Benchmark for LuOs2Al10 (Cmcm)

Volume
- calculated, DFT (r2SCAN): 15.99 Å³/atom
- experiment: 16.17 Å³/atom (293 K, diffraction)